Simulation summary

We ran PBEsol on LuNaS2 (space group R-3m) and found that its calculated energy band gap is 2.08 eV.
When a (110)-oriented film of AlIr2W (t ≈ 10 Å, outermost Al atoms replaced with Cu) is calculated with PBEsol, the calculated energy band gap is 0.00 eV.
When a (110)-oriented TiScO surface (space group P4/nmm) (t_film = 4.4 Å) is calculated with r2SCAN, the calculated energy band gap is 0.00 eV.
In the lab, bulk TaTe2 (C2/m) shows a band gap of 0 eV (metallic, no gap). When a sheet of 1T-TaTe2 (space group P-3m1) (1 layer) is calculated with HSE06+D3(BJ), the calculated energy band gap is 0.00 eV.